First-principles data

Crystal, Space group, Case, measured, Functional, Atomic volume [Å³/atom]
W₂AlPt intermetallic, Pmmm, -, -, PBEsol, 15
K2LiGaF6, Fm-3m, -, -, PET-MAD-S 1.6 (machine-learned potential), 12
orthorhombic KNbO₃, -, -, volume 12.94 Å³/atom (diffraction), vdW-DF3-opt1, 13
titanium nickel silicide TiNi₂Si₃, R3m, under 1.5 GPa, -, PBEsol, 13